| Compound | Symmetry | Method | Cell volume per atom [Å^3/atom] | observed |
|---|---|---|---|---|
| C₁₀H₁₆O₁₀Zn | P-1 | r2SCAN+rVV10 | 8.4 | volume 9.01 Å³/atom (293 K, diffraction) |
| Y₄ScAg₃ | Pmmm | r2SCAN | 24.9 | - |